Simulation summary

Within HSE06@PBE, rocksalt FNa is found to have a theoretical VBM–CBM gap of 8.44 eV. Measurements on it find a band gap of 11.9 eV.

NNb (Fm3̄m) was studied in r²SCAN, where its theoretical VBM–CBM gap equals 0.00 eV. In the lab, it shows a band gap of 0 eV (δ, cubic, a metal, no gap).

Within GW (G₀W₀@PBE), hexagonal La2O3 (P-3m1) (+1% uniaxial strain along [11-20]) is found to have a theoretical VBM–CBM gap of 5.35 eV. In the lab, unstrained La2O3 (P-3m1) shows a band gap of 5.5 eV (optical edge).

Within PBE0, InN₃Sc₂ (I4/mmm) (+1.5% (001) biaxial strain) is found to have a theoretical VBM–CBM gap of 2.35 eV.

Within GFN1-xTB (tight binding), B₃InN₄ (P4̄3m) (-0.75% (001) biaxial strain) is found to have a theoretical VBM–CBM gap of 3.88 eV.

Within GGA-PBE, H-phase AlNTi₂ ((0001)-plane biaxial strain: +2.4%, cell clamped out of plane) is found to have a theoretical VBM–CBM gap of 0.00 eV. Measurements on unstrained AlNTi2 (MAX phase, P63/mmc) find a band gap of 0 eV (a metal, no gap).

zincblende CdTe ((001)-plane biaxial strain: +3.6%, cell clamped out of plane) was studied in GGA-PBE, where its theoretical VBM–CBM gap equals 0.30 eV. When unstrained CdTe (zincblende, F-43m) is measured, the band gap is 1.43 eV (298 K).

ordered SrSe₀.₅S₀.₅ (P4/mmm) was studied in GGA-PBE, where its theoretical VBM–CBM gap equals 2.36 eV.

Within PW91, NaTl-type LiZn (Fd-3m) is found to have a theoretical VBM–CBM gap of 0.00 eV.

Al₂AsIn₂P₃ (P3m1) was studied in DFT-LDA, where its theoretical VBM–CBM gap equals 1.29 eV.

Within GGA-PBEsol, Cu₃TaTe₄ (P4̄3m) is found to have a theoretical VBM–CBM gap of 1.04 eV.

MgZn2O3 (P3m1) (+1% uniaxial strain along [0001]) was studied in PBE0, where its theoretical VBM–CBM gap equals 3.67 eV. Measurements on MgZn2O3 (alloy, P63mc) find a band gap of 3.99 eV (film, optical transmission).

half-Heusler AsLiZn (at a pressure of 12 GPa) was studied in GW (G₀W₀@PBE), where its theoretical VBM–CBM gap equals 1.27 eV. Experiment gives AsLiZn (F-43m) at ambient pressure a band gap of 1.5 eV (direct).

B₄C₃ (R3̄m) was studied in r2SCAN+D3(BJ), where its theoretical VBM–CBM gap equals 1.09 eV.

LuRbS₂ (R3̄m) was studied in r²SCAN, where its theoretical VBM–CBM gap equals 2.59 eV. As measured, LuRbS2 (R-3m) has a band gap of 4.0 eV (doped, band edge in photoluminescence excitation).

Within DFT-LDA, luzonite-type In₀.₂₅Ga₀.₇₅P is found to have a theoretical VBM–CBM gap of 1.18 eV.

Within HSE06@PBE, diamond (C) (-1% (001) biaxial strain) is found to have a theoretical VBM–CBM gap of 5.15 eV. Experiment gives unstrained C (diamond, Fd-3m) a band gap of 5.4 eV (300 K).

Within HSE06@PBE, AlAs₂B (R3m) is found to have a theoretical VBM–CBM gap of 1.09 eV.

Within HSE06@PBE, SrGaSiH (P3m1) is found to have a theoretical VBM–CBM gap of 0.85 eV.

Within GGA-PBEsol, LiMgRhSn (F4̄3m) is found to have a theoretical VBM–CBM gap of 0.00 eV.

Within GGA-PBE, Ca3NSb (Pm-3m) (-3% biaxial strain in the (111) plane) is found to have a theoretical VBM–CBM gap of 0.23 eV.

cubic perovskite CsF₃Hg (at a pressure of 10 GPa) was studied in HSE06@PBE, where its theoretical VBM–CBM gap equals 2.51 eV.

Within HSE06@PBE, c-BN (+2% (110) biaxial strain) is found to have a theoretical VBM–CBM gap of 5.67 eV. As measured, unstrained BN (cubic, F-43m) has a band gap of 6.0 eV (uncertainty 0.5 eV, X-ray emission spectra).

zincblende AlAs was studied in HSE03, where its theoretical VBM–CBM gap equals 1.95 eV. Experiment gives it a band gap of 2.23 eV (sphalerite, 298 K).